Relaxed structures from a DFT study of Cd on W's site in WO3 (P21/c)

They can include metastable forms and reference structures, such as a clean host or a free molecule. Learned potentials proposed many of the starting structures, and made any amorphous part.

A periodic cell (CdO120W39, charge -4), relaxed in r2SCAN:
160
Lattice="5.0934 -10.3897 7.7434 -10.3788 -5.1948 -7.7494 5.4774 -10.3897 -7.7316" pbc="T T T"
Cd -3.656 -14.318 -13.649
O -1.08 -16.577 -11.55
O -6.484 -11.286 -11.522
O -3.703 -14.781 -11.372
W 1.525 -14.197 -9.955
O 0.008 -18.427 -9.935
O -2.598 -18.001 -9.94
O -5.302 -13.185 -9.875
O -0.006 -13.21 -9.916
O -2.587 -12.775 -9.896
W -3.757 -14.176 -9.749
O 0.47 -15.825 -9.464
W -1.073 -22.008 -9.408
O -2.239 -20.595 -9.382
W -1.071 -16.795 -9.419
W -6.383 -11.608 -9.398
W -1.072 -11.593 -9.408
O -4.851 -10.609 -9.442
O 0.478 -10.608 -9.386
O -7.546 -10.194 -9.361
O -2.216 -10.19 -9.442
O -4.861 -15.811 -9.26
O -2.198 -15.4 -9.29
O 1.521 -19.201 -7.788
O 1.495 -13.998 -7.822
O -3.788 -8.791 -7.829
O -1.088 -22.445 -7.708
O -1.066 -17.274 -7.72
O -3.773 -13.945 -7.661
O 4.147 -12.072 -7.727
O -6.433 -12.029 -7.691
O -1.147 -11.991 -7.698
O -6.361 -6.893 -7.749
O -7.932 -5.678 -6.171
O -0.117 -20.527 -6.056
W 1.443 -19.604 -6.074
O -2.673 -15.83 -6.074
W 1.492 -14.307 -6.084
O -5.388 -10.188 -6.095
O 4.899 -10.22 -6.105
O -0.13 -10.123 -6.073
W 1.444 -9.207 -6.071
W -3.902 -9.12 -6.097
O 2.595 -21.028 -6.018
O 2.562 -15.823 -6.044
O -0.087 -15.393 -6.046
O 5.173 -15.372 -6.04
O 2.458 -10.685 -5.996
O -2.701 -10.574 -6.015
O -5.352 -5.012 -6.046
W -3.845 -14.457 -5.887
O -2.296 -18.379 -5.602
O 2.991 -18.419 -5.56
O 0.413 -17.991 -5.558
W -1.102 -16.953 -5.567
O 2.935 -13.235 -5.612
O 0.33 -12.774 -5.633
O -2.286 -7.995 -5.587
O -4.867 -7.603 -5.611
O 0.379 -7.554 -5.581
W -6.579 -6.589 -5.555
W -1.204 -22.151 -5.475
W 4.091 -16.966 -5.54
O -2.313 -13.163 -5.506
O -4.959 -12.767 -5.51
O 5.671 -12.794 -5.528
W -6.454 -11.772 -5.527
W -1.213 -11.738 -5.537
W 4.186 -11.71 -5.524
O -7.532 -8.166 -5.508
O 2.969 -8.02 -5.543
W -1.158 -6.579 -5.539
O 0.343 -22.939 -5.351
O 3.218 -23.617 -5.346
O -3.877 -14.647 -3.975
O 1.417 -19.841 -3.919
O 6.68 -14.661 -3.894
O 1.373 -14.613 -3.928
O -3.889 -9.431 -3.929
O 1.367 -9.411 -3.904
O -3.913 -4.213 -3.935
O 4.178 -21.671 -3.791
O -1.193 -16.597 -3.846
O 4.059 -16.588 -3.818
O 4.08 -11.389 -3.775
O -6.559 -11.274 -3.838
O -1.137 -11.321 -3.823
O -1.215 -6.2 -3.815
O -2.743 -12.747 -2.367
O -5.518 -13.163 -2.346
W 1.333 -19.405 -2.214
W 6.636 -19.416 -2.185
O -0.188 -18.424 -2.241
O -2.792 -18.003 -2.202
O 2.49 -17.999 -2.187
O 7.771 -17.988 -2.178
W 1.335 -14.215 -2.214
W 6.634 -14.213 -2.195
O -0.192 -13.221 -2.169
O 5.101 -13.214 -2.183
O 2.481 -12.818 -2.19
W -3.95 -9.021 -2.223
W 1.335 -9.025 -2.189
O -2.795 -7.611 -2.193
O 2.483 -7.608 -2.175
W 1.351 -3.822 -2.21
O -0.192 -2.837 -2.219
O -2.801 -2.417 -2.215
O 5.097 -18.417 -2.148
W -3.952 -14.095 -2.062
O -0.196 -8.028 -2.149
O 8.157 -20.602 -1.705
W -1.26 -16.801 -1.695
W 4.022 -16.812 -1.671
O -5.029 -15.812 -1.749
O 0.291 -15.832 -1.708
O 5.549 -15.814 -1.683
O -2.388 -15.411 -1.748
O 2.876 -15.406 -1.715
W -1.273 -11.615 -1.681
W 4.025 -11.616 -1.657
O -5.018 -10.616 -1.7
O -2.411 -10.202 -1.703
O 2.855 -10.216 -1.701
W -1.275 -6.415 -1.679
O 0.256 -5.421 -1.696
O -2.421 -5.01 -1.718
O 0.27 -10.611 -1.643
O -3.949 -13.854 -0.325
O 1.312 -14.01 -0.069
O 6.557 -13.923 -0.063
O 1.366 -8.74 -0.052
O 6.641 -19.182 -0.042
O 3.958 -17.192 0.045
O 3.891 -12.078 0.044
O -1.376 -12.043 0.024
O -1.344 -6.813 0.034
O 1.282 -3.551 -0.042
O 7.668 -15.76 1.606
W 6.552 -14.342 1.648
O -0.265 -10.123 1.62
O 2.347 -5.447 1.632
O 2.418 -15.777 1.707
O 5.017 -15.348 1.713
W 1.227 -14.38 1.655
O 2.394 -10.584 1.698
O 4.98 -10.211 1.662
W 1.254 -9.157 1.656
W 1.254 -4.001 1.662
O 0.286 -12.711 2.113
O 0.169 -7.557 2.149
O 2.798 -13.221 2.194
O 5.464 -12.758 2.191
W -1.322 -11.78 2.239
W 3.908 -11.793 2.194
O 2.769 -7.986 2.236
O 6.531 -14.63 3.828
O 1.183 -9.417 3.83
O 3.847 -11.379 3.904
W 3.853 -11.615 6.054

A periodic cell (CdO120W39, charge -2), relaxed in r2SCAN with forces of up to 0.12 eV/Å left:
160
Lattice="5.0934 -10.3897 7.7434 -10.3788 -5.1948 -7.7494 5.4774 -10.3897 -7.7316" pbc="T T T"
Cd -3.688 -14.296 -13.869
O -1.104 -16.531 -11.559
O -3.726 -14.744 -11.546
O -6.431 -11.3 -11.493
O -2.583 -12.78 -9.966
O -0.02 -18.413 -9.923
O -2.628 -17.963 -9.917
W -3.758 -14.191 -9.919
W 1.601 -14.236 -9.944
O -5.297 -13.188 -9.916
O 0.017 -13.244 -9.906
O 0.474 -15.822 -9.465
O -2.24 -20.547 -9.409
W -1.074 -16.771 -9.416
O -2.215 -15.37 -9.363
W -1.007 -11.707 -9.42
W -6.36 -11.593 -9.384
O -4.826 -10.617 -9.405
O 0.465 -10.621 -9.386
O -7.522 -10.186 -9.369
O -2.186 -10.219 -9.433
W -1.125 -21.944 -9.336
O -4.842 -15.784 -9.326
O 1.497 -19.181 -7.767
O 1.507 -13.993 -7.805
O -3.755 -13.906 -7.765
O -3.802 -8.794 -7.802
O -1.088 -17.203 -7.708
O 4.111 -12.097 -7.706
O -6.435 -12.015 -7.674
O -1.16 -12.042 -7.708
O -6.286 -6.971 -7.725
O -1.225 -22.323 -7.629
O -7.875 -5.611 -6.264
W 1.435 -19.597 -6.055
O -2.675 -15.76 -6.058
W -3.833 -14.376 -6.073
W 1.498 -14.301 -6.068
O 4.902 -10.233 -6.14
O -0.142 -10.137 -6.063
W -3.907 -9.108 -6.064
O 2.596 -21 -6.027
O -0.122 -20.504 -6.007
O 2.579 -15.806 -6.028
O -0.082 -15.377 -6.008
O 5.192 -15.386 -6.011
O 2.454 -10.678 -5.972
O -2.708 -10.569 -6.005
O -5.392 -10.19 -6.021
W 1.437 -9.206 -6.05
O -5.317 -5.01 -6.046
O -2.312 -18.333 -5.604
O 2.917 -13.213 -5.569
O -4.928 -12.778 -5.564
O 0.306 -12.773 -5.619
O -2.303 -7.981 -5.57
O -4.884 -7.598 -5.579
O 0.364 -7.562 -5.554
W -6.58 -6.562 -5.553
O 3.154 -23.598 -5.482
W -1.221 -22.149 -5.458
O 2.98 -18.399 -5.536
O 0.392 -17.971 -5.514
W 4.09 -16.963 -5.509
W -1.104 -16.93 -5.533
O -2.352 -13.161 -5.486
O 5.654 -12.804 -5.519
W -6.442 -11.785 -5.488
W -1.218 -11.727 -5.523
W 4.179 -11.703 -5.513
O -7.556 -8.116 -5.483
O 2.945 -8.014 -5.503
W -1.16 -6.572 -5.515
O 0.325 -22.955 -5.447
O 1.458 -19.863 -3.892
O -3.949 -14.666 -3.929
O 1.386 -14.603 -3.899
O 6.655 -14.629 -3.864
O -3.893 -9.419 -3.89
O 1.354 -9.417 -3.886
O -3.865 -4.228 -3.924
O 4.148 -21.718 -3.796
O -1.232 -16.579 -3.804
O 4.062 -16.581 -3.788
O 4.079 -11.355 -3.772
O -1.157 -11.33 -3.808
O -1.232 -6.198 -3.791
O -6.438 -11.46 -3.743
O -2.701 -12.845 -2.357
W 1.488 -19.505 -2.175
W 6.652 -19.422 -2.162
O -0.163 -18.479 -2.234
O 2.502 -18.007 -2.166
O 7.837 -18.017 -2.16
W -3.685 -14.351 -2.21
W 1.354 -14.19 -2.192
W 6.595 -14.156 -2.172
O 5.058 -13.198 -2.176
O 2.481 -12.785 -2.18
W -3.972 -9.009 -2.186
W 1.348 -9.001 -2.181
O 2.474 -7.592 -2.175
W 1.35 -3.812 -2.174
O -0.202 -2.849 -2.182
O -2.786 -2.417 -2.222
O 5.131 -18.4 -2.124
O -2.803 -17.971 -2.131
O -0.184 -13.22 -2.149
O -0.214 -8.034 -2.147
O -2.806 -7.613 -2.144
O -5.451 -13.334 -1.793
O 8.158 -20.614 -1.673
W -1.109 -17 -1.686
O -4.98 -15.86 -1.658
O 0.275 -15.838 -1.682
O 5.554 -15.792 -1.651
O 2.869 -15.405 -1.69
W -1.255 -11.599 -1.672
W 4.021 -11.578 -1.654
O -2.442 -10.237 -1.694
O 2.852 -10.185 -1.678
W -1.248 -6.442 -1.656
O 0.267 -5.428 -1.685
O -2.405 -5.014 -1.69
W 4.041 -16.794 -1.646
O -2.36 -15.423 -1.626
O -5.039 -10.615 -1.64
O 0.265 -10.605 -1.635
O -4.531 -13.478 -0.623
O 1.331 -13.983 -0.058
O 6.544 -13.927 -0.051
O 6.64 -19.182 -0.02
O -1.357 -12.032 0.031
O 3.919 -12.026 0.046
O 1.343 -8.727 -0.042
O 1.307 -3.595 -0.005
O 3.968 -17.186 0.064
O -1.319 -6.818 0.057
O 5.008 -10.169 1.647
O -0.263 -10.136 1.633
O 2.441 -15.754 1.704
O 7.654 -15.724 1.691
W 1.248 -14.37 1.663
W 6.537 -14.314 1.675
O 2.403 -10.56 1.71
W 1.241 -9.147 1.666
W 1.256 -3.999 1.708
O 5.013 -15.334 1.754
O 2.381 -5.44 1.758
O 0.274 -12.723 2.143
O 2.812 -13.178 2.209
O 5.467 -12.722 2.201
W -1.325 -11.789 2.224
W 3.915 -11.752 2.221
O 2.785 -7.993 2.24
O 0.171 -7.564 2.186
O 6.533 -14.573 3.859
O 3.883 -11.339 3.932
O 1.196 -9.416 3.855
W 3.866 -11.617 6.09

A periodic cell (CdO120W39), relaxed in r2SCAN with forces of up to 0.10 eV/Å left:
160
Lattice="5.0934 -10.3897 7.7434 -10.3788 -5.1948 -7.7494 5.4774 -10.3897 -7.7316" pbc="T T T"
Cd -3.68 -14.382 -13.599
O -1.09 -16.464 -11.653
O -3.676 -14.864 -11.473
O -6.424 -11.322 -11.544
O 0.031 -18.389 -9.994
W 1.629 -14.278 -9.964
O -5.266 -13.178 -9.964
O -2.554 -12.803 -9.958
O -2.568 -17.963 -9.935
W -3.748 -14.186 -9.882
O 0.053 -13.248 -9.943
O 0.497 -15.816 -9.494
O -4.809 -10.595 -9.466
W -1.091 -21.953 -9.404
O -2.228 -20.558 -9.406
W -1.059 -16.782 -9.409
W -0.951 -11.735 -9.425
W -6.344 -11.569 -9.421
O -7.51 -10.171 -9.397
O -2.16 -10.239 -9.402
O -4.841 -15.771 -9.282
O -2.184 -15.384 -9.323
O 1.488 -19.166 -7.788
O 1.514 -13.961 -7.811
O -3.775 -13.872 -7.798
O -3.781 -8.76 -7.82
O -6.135 -7.048 -7.764
O -1.125 -22.375 -7.703
O -1.03 -17.219 -7.712
O -1.069 -12.059 -7.707
O 4.083 -12.129 -7.728
O -6.374 -11.978 -7.709
O -7.8 -5.507 -6.791
O 4.925 -10.245 -6.225
O 2.609 -20.991 -6.064
W 1.454 -19.585 -6.079
O 2.609 -15.801 -6.099
O -2.662 -15.738 -6.108
W -3.807 -14.346 -6.11
W 1.544 -14.329 -6.089
O -2.68 -10.586 -6.112
W -3.786 -9.17 -6.103
W 1.437 -9.18 -6.06
O -0.105 -20.495 -6.018
O -0.067 -15.362 -6.02
O 5.219 -15.37 -6.043
O 2.455 -10.654 -6.021
O -5.338 -10.143 -6.038
O -0.153 -10.142 -5.984
O 2.994 -18.378 -5.573
O -2.301 -18.308 -5.62
O -2.34 -13.154 -5.57
O 2.916 -13.194 -5.564
O 2.936 -7.992 -5.58
O -2.323 -7.934 -5.609
O -7.656 -7.838 -5.645
W -6.363 -6.561 -5.604
O 3.169 -23.599 -5.479
O 0.331 -22.964 -5.524
W -1.204 -22.133 -5.514
O 0.392 -17.962 -5.481
W 4.13 -16.967 -5.53
W -1.085 -16.907 -5.525
O -4.924 -12.766 -5.532
O 0.338 -12.778 -5.542
O 5.607 -12.791 -5.522
W -1.144 -11.762 -5.508
W -6.427 -11.736 -5.536
W 4.154 -11.674 -5.516
O -4.896 -7.582 -5.484
O 0.343 -7.558 -5.546
W -1.144 -6.521 -5.541
O 1.545 -19.882 -3.92
O -3.823 -14.691 -3.934
O 1.414 -14.628 -3.92
O 6.735 -14.575 -3.916
O -3.803 -9.422 -3.926
O 1.417 -9.402 -3.899
O -3.829 -4.25 -3.942
O 4.121 -21.708 -3.788
O -1.262 -16.514 -3.802
O 4.055 -16.548 -3.822
O -1.291 -11.423 -3.786
O -6.505 -11.348 -3.816
O 4.091 -11.283 -3.789
O -1.242 -6.157 -3.822
O -0.098 -18.478 -2.325
W -4.002 -14.281 -2.258
W 1.563 -19.529 -2.205
W 6.637 -19.386 -2.19
O 5.117 -18.387 -2.175
O -2.743 -17.968 -2.173
O 2.54 -18.007 -2.19
O 7.806 -17.993 -2.158
W 1.358 -14.177 -2.227
W 6.637 -14.156 -2.215
O -5.446 -13.227 -2.177
O -0.187 -13.206 -2.196
O 5.113 -13.163 -2.222
O 2.509 -12.79 -2.22
W -3.933 -9.003 -2.225
W 1.383 -9.005 -2.19
O -0.17 -8.003 -2.189
O -2.758 -7.615 -2.154
O 2.509 -7.594 -2.166
W 1.368 -3.785 -2.214
O -0.142 -2.76 -2.225
O -2.76 -2.413 -2.248
O -2.804 -12.965 -1.941
O 5.581 -21.013 -1.679
O 8.15 -20.6 -1.653
W -1.041 -17.057 -1.726
W 4.042 -16.767 -1.672
O 0.256 -15.8 -1.713
O 5.561 -15.765 -1.718
O 2.856 -15.396 -1.685
O -5.024 -10.598 -1.715
O 0.245 -10.595 -1.701
O -2.451 -10.267 -1.67
O 2.853 -10.201 -1.663
W -1.206 -6.446 -1.677
O 0.279 -5.387 -1.729
O -2.387 -5.01 -1.687
W -1.248 -11.617 -1.633
W 4.041 -11.587 -1.648
O -5.019 -15.75 -1.537
O -2.474 -15.506 -1.356
O 1.331 -13.911 -0.074
O 6.555 -13.896 -0.076
O 1.317 -8.738 -0.059
O 1.266 -3.546 -0.066
O 6.564 -19.181 -0.034
O 4.007 -17.162 0.038
O -2.22 -14.953 -0.018
O 3.936 -12.045 0.045
O -1.257 -6.814 0.035
O -1.239 -11.989 0.082
O 7.685 -15.714 1.613
W 1.286 -14.3 1.637
W 6.571 -14.296 1.639
W 1.238 -3.94 1.647
O 2.445 -15.71 1.654
O -0.229 -15.345 1.656
O 5.036 -15.32 1.732
O 2.441 -10.533 1.691
O -0.246 -10.116 1.681
O 5.032 -10.147 1.661
W 1.264 -9.146 1.655
O 2.45 -5.295 1.684
O 2.816 -13.142 2.216
O 0.281 -12.711 2.191
O 5.48 -12.716 2.196
W -1.322 -11.775 2.232
W 3.953 -11.725 2.224
O 2.776 -7.915 2.175
O 0.194 -7.55 2.197
O 6.559 -14.565 3.823
O 1.239 -9.394 3.835
O 3.925 -11.287 3.932
W 3.801 -11.627 6.088

A periodic cell (CdO120W39, charge +2), relaxed in r2SCAN with forces of up to 0.10 eV/Å left:
160
Lattice="5.0934 -10.3897 7.7434 -10.3788 -5.1948 -7.7494 5.4774 -10.3897 -7.7316" pbc="T T T"
Cd -3.774 -14.454 -13.587
O -1.076 -16.469 -11.645
O -3.743 -14.886 -11.48
O -6.316 -11.303 -11.532
O 0.044 -18.373 -9.988
O -2.548 -12.837 -9.952
O -2.566 -17.972 -9.936
W 1.638 -14.286 -9.945
W -3.748 -14.206 -9.877
O -5.251 -13.177 -9.933
O 0.065 -13.232 -9.936
W -1.085 -21.951 -9.405
O -2.242 -20.568 -9.433
W -1.062 -16.796 -9.383
O 0.472 -15.797 -9.448
W -0.943 -11.739 -9.408
W -6.327 -11.572 -9.399
O -4.806 -10.577 -9.414
O 0.469 -10.602 -9.399
O -2.176 -10.26 -9.385
O -7.51 -10.191 -9.41
O -4.867 -15.778 -9.251
O -2.214 -15.411 -9.316
O 1.494 -19.111 -7.775
O -3.777 -13.888 -7.777
O 1.516 -13.948 -7.783
O -3.744 -8.735 -7.793
O -1.144 -22.354 -7.705
O -1.064 -17.254 -7.691
O 4.12 -12.158 -7.684
O -1.048 -12.076 -7.69
O -6.367 -11.995 -7.687
O -6.163 -7.031 -7.735
O -7.869 -5.492 -6.742
O 2.85 -10.432 -6.169
O 4.299 -10.069 -6.2
O 2.591 -20.949 -6.058
W 1.442 -19.491 -6.068
O -2.656 -15.753 -6.09
O 2.629 -15.769 -6.073
O -0.086 -15.39 -6.087
W -3.823 -14.357 -6.092
W 1.438 -14.407 -6.088
O -2.559 -10.533 -6.11
O -5.283 -10.186 -6.06
W -3.769 -9.188 -6.093
O -0.089 -20.47 -6.028
O 5.24 -15.322 -6.025
O 0.118 -10.252 -6.01
W 1.36 -8.91 -6.031
O 0.326 -23.02 -5.607
O 3 -18.341 -5.555
O -2.304 -13.159 -5.557
O 5.718 -12.651 -5.572
O -7.613 -7.873 -5.616
O 0.309 -7.522 -5.562
W -6.346 -6.567 -5.589
O 3.113 -23.581 -5.481
W -1.153 -22.078 -5.507
O -2.311 -18.338 -5.54
O 0.384 -17.933 -5.469
W -1.168 -16.947 -5.498
W 4.166 -16.942 -5.512
O 2.93 -13.215 -5.464
O -4.888 -12.785 -5.503
O 0.374 -12.827 -5.501
W -6.409 -11.773 -5.534
W -1.116 -11.791 -5.514
O -2.315 -7.938 -5.538
O 2.935 -7.9 -5.522
O -4.874 -7.583 -5.485
W -1.331 -6.413 -5.548
W 4.109 -11.872 -5.433
O 1.53 -19.87 -3.909
O -3.813 -14.715 -3.917
O 1.386 -14.659 -3.913
O 6.698 -14.545 -3.921
O -3.813 -9.437 -3.928
O 1.473 -9.401 -3.914
O -3.846 -4.247 -3.925
O 4.072 -21.702 -3.781
O -1.269 -16.492 -3.793
O 4.077 -16.523 -3.811
O -1.258 -11.394 -3.809
O 4.089 -11.384 -3.75
O -6.487 -11.341 -3.83
O -1.261 -6.097 -3.827
O -0.09 -18.461 -2.289
W -3.999 -14.272 -2.251
W 1.568 -19.53 -2.193
W 6.643 -19.377 -2.184
O 5.128 -18.372 -2.172
O -2.731 -17.976 -2.186
O 2.555 -18.015 -2.193
O 7.829 -18.002 -2.178
W 1.343 -14.191 -2.224
W 6.639 -14.163 -2.206
O -5.435 -13.203 -2.187
O -0.188 -13.193 -2.198
O 5.11 -13.172 -2.157
O 2.506 -12.815 -2.197
W -3.927 -9.004 -2.232
W 1.409 -9.01 -2.2
O -0.14 -7.986 -2.21
O -2.735 -7.627 -2.168
O 2.536 -7.601 -2.166
W 1.364 -3.79 -2.21
O -0.124 -2.741 -2.193
O -2.747 -2.424 -2.213
O -2.793 -12.964 -1.955
W -1.056 -17.059 -1.701
W 4.036 -16.767 -1.65
O 0.226 -15.782 -1.684
O 5.549 -15.758 -1.686
O 2.832 -15.409 -1.665
O -5.032 -10.574 -1.696
O 0.238 -10.578 -1.708
O -2.461 -10.267 -1.669
W -1.195 -6.459 -1.662
O 0.271 -5.375 -1.707
O -2.401 -5.032 -1.671
O 8.123 -20.615 -1.589
W -1.244 -11.609 -1.627
W 4.033 -11.614 -1.587
O 2.841 -10.225 -1.65
O -5.047 -15.711 -1.487
O -2.513 -15.513 -1.312
O 1.319 -3.551 -0.056
O 6.57 -19.048 -0.021
O -2.277 -14.946 0.006
O 1.298 -13.879 -0.044
O 6.584 -13.9 -0.049
O 1.319 -8.752 -0.044
O 3.97 -17.174 0.058
O 3.918 -12.064 0.103
O -1.249 -11.975 0.088
O -1.244 -6.815 0.05
O 2.382 -15.712 1.682
O 7.691 -15.704 1.653
O -0.248 -15.332 1.663
O 5.011 -15.335 1.692
W 6.528 -14.33 1.653
W 1.181 -14.179 1.674
O 2.445 -10.55 1.716
O 5.042 -10.166 1.683
O -0.248 -10.124 1.705
W 1.26 -9.163 1.666
O 2.475 -5.316 1.682
W 1.304 -3.953 1.652
O 0.226 -12.69 2.2
O 5.474 -12.729 2.222
W -1.449 -11.717 2.234
O 2.798 -7.94 2.19
O 0.213 -7.542 2.212
O 2.8 -13.165 2.254
W 3.939 -11.743 2.262
O 6.519 -14.586 3.83
O 1.244 -9.404 3.848
O 3.915 -11.295 3.966
W 3.798 -11.624 6.136

A periodic cell (CdO120W39, charge +4, atomic moments summing to 1.7 μB), relaxed in r2SCAN with forces of up to 0.18 eV/Å left:
160
Lattice="5.0934 -10.3897 7.7434 -10.3788 -5.1948 -7.7494 5.4774 -10.3897 -7.7316" pbc="T T T"
Cd -3.814 -14.515 -13.748
O -6.258 -11.416 -11.695
O -1.088 -16.591 -11.581
O -3.786 -14.616 -11.583
W 1.388 -14.388 -9.957
O 0.02 -18.429 -9.898
O -2.598 -18.045 -9.935
W -3.773 -14.167 -9.907
O -0.034 -13.267 -9.915
O -5.302 -13.174 -9.873
O -2.589 -12.783 -9.948
O -4.777 -10.577 -9.476
O -7.476 -10.15 -9.534
O -2.199 -10.19 -9.514
W -1.025 -21.991 -9.375
W -1.2 -16.869 -9.435
O 0.443 -15.897 -9.437
O -4.817 -15.804 -9.372
O -2.231 -15.394 -9.426
W -1.076 -11.603 -9.405
W -6.324 -11.541 -9.417
O -2.19 -20.628 -9.349
O 1.49 -19.177 -7.76
O 1.484 -13.988 -7.791
O -3.823 -13.894 -7.786
O -3.719 -8.77 -7.805
O -6.355 -6.915 -7.762
O -1.211 -17.207 -7.712
O 3.969 -12.233 -7.743
O -6.398 -11.88 -7.7
O -1.156 -11.933 -7.685
O -0.942 -22.433 -7.624
O 4.794 -10.251 -6.356
O -7.826 -5.548 -6.252
O -2.828 -15.778 -6.077
W -4.052 -14.224 -6.083
W -3.708 -8.904 -6.054
O -5.307 -5.05 -6.083
O 2.534 -21.12 -6.017
O -0.04 -20.636 -6.042
W 1.252 -19.309 -6.022
O 2.507 -15.839 -5.972
O -0.127 -15.362 -6.045
O 5.164 -15.379 -6.036
W 1.408 -14.152 -6.049
O 2.391 -10.761 -5.953
O -2.77 -10.642 -5.953
O -5.342 -10.087 -5.971
W 1.393 -9.264 -6.031
O -0.184 -10.144 -5.914
O 1.813 -22.252 -5.728
W -1.491 -21.98 -5.677
O 3.074 -8.058 -5.654
O 2.721 -23.238 -5.558
O 2.98 -18.494 -5.601
O -2.308 -18.387 -5.602
O 0.274 -17.905 -5.628
W 3.931 -16.883 -5.573
W -1.342 -16.683 -5.606
O -2.325 -13.257 -5.558
O 2.961 -13.282 -5.553
O 5.655 -12.766 -5.608
O -4.917 -12.694 -5.562
O 0.312 -12.745 -5.636
W 4.107 -11.701 -5.571
O -7.57 -8.123 -5.552
O -2.168 -8.022 -5.625
O -4.842 -7.554 -5.626
O 0.471 -7.534 -5.558
W -6.583 -6.588 -5.576
W -1.375 -11.73 -5.5
W -6.416 -11.454 -5.532
W -0.975 -6.459 -5.543
O 1.406 -19.774 -3.965
O -3.957 -14.719 -3.979
O 4.152 -21.756 -3.889
O -1.32 -16.495 -3.864
O 1.317 -14.567 -3.904
O 6.655 -14.638 -3.897
O 4.125 -11.334 -3.851
O -3.828 -9.358 -3.919
O 1.435 -9.344 -3.895
O -3.939 -4.332 -3.939
O 4.036 -16.615 -3.844
O -6.495 -11.314 -3.781
O -1.17 -6.182 -3.825
O -1.317 -11.504 -3.725
O -0.164 -18.374 -2.252
W -4.157 -14.547 -2.252
O -2.904 -2.46 -2.278
W 1.352 -19.392 -2.239
W 6.653 -19.399 -2.173
O -2.813 -17.979 -2.204
O 2.516 -17.99 -2.184
W 6.558 -14.259 -2.193
W 1.362 -14.188 -2.194
O -5.449 -13.273 -2.203
O 5.101 -13.205 -2.185
O 2.492 -12.78 -2.216
W -3.928 -8.991 -2.209
W 1.416 -8.891 -2.197
O -2.762 -7.604 -2.151
O 2.522 -7.491 -2.228
W 1.325 -3.795 -2.24
O -0.217 -2.826 -2.216
O 5.124 -18.398 -2.143
O 7.833 -18.017 -2.052
O -0.206 -13.174 -2.091
O -0.159 -7.994 -2.141
O 5.566 -21.033 -1.762
O 8.129 -20.641 -1.652
W -1.26 -16.819 -1.69
W 4.01 -16.831 -1.666
O 0.216 -15.771 -1.706
O 5.564 -15.821 -1.684
O -2.495 -15.414 -1.677
O 2.863 -15.405 -1.733
O -2.864 -12.887 -1.741
W 4.023 -11.564 -1.672
O -4.961 -10.646 -1.71
O -2.364 -10.229 -1.693
O 2.912 -10.138 -1.723
W -1.259 -6.384 -1.662
O 0.281 -5.405 -1.702
O -2.419 -4.989 -1.72
W -1.528 -1.428 -1.7
W -1.094 -11.509 -1.63
O 0.377 -10.544 -1.608
O -3.44 -13.301 -0.603
O 1.3 -3.618 -0.054
O 6.538 -19.29 -0.006
O 4.001 -17.186 0.044
O 1.37 -14.015 -0.042
O 6.564 -13.905 -0.039
O 3.877 -11.995 0.027
O 1.433 -8.633 -0.041
O -1.218 -11.928 0.126
O -1.34 -6.78 0.051
W 1.306 -14.509 1.65
O 4.901 -10.114 1.627
O 2.446 -15.884 1.674
O 7.507 -15.792 1.698
O 4.998 -15.285 1.726
W 6.462 -14.011 1.71
O 2.283 -10.576 1.711
O -0.211 -10.035 1.713
W 1.405 -8.787 1.711
O 2.349 -5.444 1.746
W 1.171 -3.937 1.662
O 5.419 -12.613 2.107
W -0.958 -11.569 2.131
O 0.19 -7.503 2.118
O 2.796 -13.239 2.215
O 0.267 -12.825 2.211
W 3.663 -11.663 2.171
O 2.929 -7.976 2.178
O 6.453 -14.544 3.782
O 1.27 -9.303 3.827
O 3.782 -11.334 3.891
O 5.271 -10.729 6.092
